Simulation summary

rev-vdW-DF2 run on ZrTiSn2Te8 (Cm, No. 8) finished: calculated Eg = 0.0 eV
HSE06 run on Ca2Pd2TeSeO12 (C2, No. 5) finished: calculated Eg = 3.5 eV
HSE12s run on TaPt (P4/mmm), (101) surface, 18.4 Å film finished: calculated Eg = 0.0 eV; vs expt.: bulk TaPt (phase not stated): band gap = 0 eV (a metal, no gap)
GAM run on Ag3CuAl2 (P4mm, No. 99), (110)-oriented surface, 6.4 Å thick film finished: calculated Eg = 0.0 eV
HSE06 run on Ba2Y2AgAuTe6 (Amm2, No. 38) finished: calculated Eg = 1.3 eV
PBEsol run on Pd3Te2Se2 (Cm, No. 8) finished: calculated Eg = 0.0 eV
HSE06 run on NiAs-type TiSe (P63/mmc) finished: calculated Eg = 0.0 eV
HSE06 run on InSn3Bi (P2_1/m, No. 11) finished: calculated Eg = 0.0 eV
HSE06 run on LaCuO3 (Pbcm, No. 57), (100)-oriented surface, 8.0 Å thick film finished: calculated Eg = 2.2 eV
HSE06 run on Ti2Pd3 (Cmcm, No. 63), (110)-oriented surface, 13.3 Å thick film finished: calculated Eg = 0.0 eV
HSE06 run on PtAu (Cmmm) finished: calculated Eg = 0.0 eV; vs expt.: Au0.5Pt0.5 (alloy): band gap = 0 eV (metallic, no gap)
optPBE-vdW run on Ba2CdP2 (Cmc2_1, No. 36), (100)-oriented surface, 4.4 Å thick film finished: calculated Eg = 0.7 eV
HSE06 run on TaNbNi (Fmmm, No. 69), (110)-oriented surface, 4.2 Å thick film finished: calculated Eg = 0.0 eV
HSE06 run on KRhF6 (R-3, No. 148), (11-20)-oriented surface, 3.7 Å thick film finished: calculated Eg = 2.2 eV
HSE06 run on Ru2Co3, thin film exposing the (001) face, roughly 13 Å in thickness, a {110} face of the cubic parent, outermost ruthenium substituted with palladium finished: calculated Eg = 0.0 eV
sX-LDA run on ZnAl4As4Se (R3m, No. 160), (11-20)-oriented surface, 4.0 Å thick film finished: calculated Eg = 2.4 eV
HSE06 run on Mg2Cd2S3Te (P3m1, No. 156), (11-20)-oriented surface, 6.3 Å thick film finished: calculated Eg = 2.8 eV
optB86b-vdW run on Cu2In2SiGeSe8 (C2, No. 5) finished: calculated Eg = 0.9 eV
PBEsol run on Ga12Sn3Sb6Te2S (Fmm2, No. 42) finished: calculated Eg = 0.0 eV
r2SCAN+D4 run on LaLuO2Bi2S4 (Imma, No. 74) finished: calculated Eg = 1.0 eV
WC run on MnP-type PtGe (Pnma, No. 62), (110)-oriented surface, 6.2 Å thick film finished: calculated Eg = 0.0 eV; vs expt.: bulk PtGe (Pnma): band gap = 0 eV (a metal, no gap)
LDA run on PdGaAl (I4mm, No. 107), (100)-oriented surface, 10.0 Å thick film finished: calculated Eg = 0.0 eV
r2SCAN+rVV10 run on In2PAs (Pca2_1, No. 29) (remark: doubtful: the gap is so narrow that the bands may be crossed or inverted) finished: calculated Eg = 0.1 eV
PBEsol run on Rb4OBr2 (I4/mmm, No. 139), (100)-oriented surface, 8.1 Å thick film finished: calculated Eg = 0.5 eV
PBEsol run on BeZn3S4 (I-42m, No. 121), (100)-oriented surface, 13.1 Å thick film finished: calculated Eg = 1.4 eV
SOGGA run on Ni3Al2 (Fdd2, No. 43), (100)-oriented surface, 8.4 Å thick film finished: calculated Eg = 0.0 eV
HSE06 run on PtTeCl2 (P-1, No. 2), free-standing 2D crystal, 4 monolayers finished: calculated Eg = 1.9 eV
LC-ωPBE run on NbVO5 (P-1, No. 2) finished: calculated Eg = 8.5 eV
BEEF-vdW run on Ta5Co (Cmmm, No. 65), (010)-oriented surface, 19.9 Å thick film finished: calculated Eg = 0.0 eV
HSE06@PBE run on scheelite-type BaWO4 (I41/a), (001) surface, 12.5 Å film finished: calculated Eg = 6.4 eV
HSEsol run on SnCd2HgS4 (I-4, No. 82) finished: calculated Eg = 1.5 eV
HISS+SOC run on Ag2HgSiSe3Te (Cm, No. 8), (010)-oriented surface, 16.7 Å thick film finished: calculated Eg = 1.8 eV